## In2GeSnO7 (Cm)
DFT (r2SCAN) results
remark: doubtful: it includes the strain energy of another functional's geometry
formation energy from the elements: -1.80 eV/atom

## Ge1 Si10 Sn1 (Cm)
DFT (PBE) results
remark: doubtful: it includes the strain energy of another functional's geometry
formation energy from the elements: 0.06 eV/atom

## Al1 La1 Mn1 O5 (P3₁)
PBE+U results
formation energy from the elements: -2.88 eV/atom

## Al2 In3 P5 (R3m)
r2SCAN+rVV10 results
remark: doubtful: it includes the strain energy of another functional's geometry
formation energy from the elements: -0.47 eV/atom

## Al1 As3 Ga2 (Cc)
DFT-LDA results
remark: doubtful: it includes the strain energy of another functional's geometry
formation energy from the elements: -0.38 eV/atom

## Cu1 Fe1 (R3̄m)
MACE-MPA-0 (machine-learned potential) results
formation energy from the elements: 0.14 eV/atom
measured: Cu1 Fe1 (alloy, Fm-3m): formation enthalpy = 25.99 kJ/mol (DSC heat of decomposition into Fe and Cu)

## Pb1 S3 Se1 Sn3 (Immm)
DFT (PBEsol) results
formation energy from the elements: -0.48 eV/atom

## InGaTe2 (P-6m2)
PET-OMat-S (machine-learned potential) results
remark: doubtful: it includes the strain energy of another functional's geometry
formation energy from the elements: -0.34 eV/atom

## As1 Nb4 P3 (C2)
DFT-LDA results
formation energy from the elements: -1.03 eV/atom

## Hg1 S1 Se1 Zn1 (P3m1)
DFT (PBE) results
remark: doubtful: it includes the strain energy of another functional's geometry
formation energy from the elements: -0.41 eV/atom

## Ag1 In4 (I4/mmm)
DFT (r2SCAN) results
formation energy from the elements: 0.01 eV/atom

## Cd1 Hg1 Se1 Te1 (P3m1)
DFT-LDA results
remark: doubtful: it includes the strain energy of another functional's geometry
formation energy from the elements: -0.28 eV/atom

## CdZnS2 (P-6m2), started as P-6m2
PET-OMat-S (machine-learned potential) results
formation energy from the elements: -0.54 eV/atom

## O4 Si1 Ti1 (I4̄)
rSCAN results
remark: doubtful: it includes the strain energy of another functional's geometry
formation energy from the elements: -3.12 eV/atom

## Cl2 K1 Tl1 (P3̄m1)
DFT (PBEsol) results
formation energy from the elements: -1.46 eV/atom

## Ca2TiNbO6 (P4/mmm)
DFT-LDA results
remark: doubtful: it includes the strain energy of another functional's geometry
formation energy from the elements: -3.37 eV/atom

## Mo1 S4 V1 (P3̄m1)
DFT (PBE) results
remark: doubtful: it includes the strain energy of another functional's geometry
formation energy from the elements: -0.96 eV/atom

## CsYAg8 (C2/m)
DFT (r2SCAN) results
remark: doubtful: it includes the strain energy of another functional's geometry
formation energy from the elements: 0.07 eV/atom

## Cu7 Mg1 O8 (Pm)
DFT (PBEsol) results
remark: doubtful
formation energy from the elements: -0.74 eV/atom

## K2SeBr3I3 (R3m)
DFT (PBEsol) results
formation energy from the elements: -0.94 eV/atom

## Li8SnO6 (R-3)
DFT (r2SCAN) results
remark: doubtful: it includes the strain energy of another functional's geometry
formation energy from the elements: -2.09 eV/atom

## Bi1 Ga1 Se2 Te1 (R3m)
PBE+D3(BJ) results
formation energy from the elements: -0.31 eV/atom

## Hf1 O8 Si2 Zr1 (I4̄m2)
DFT (PBE) results
formation energy from the elements: -3.10 eV/atom

## Ga3 In4 N7 (R3m)
PET-OMat-S (machine-learned potential) results
formation energy from the elements: -0.13 eV/atom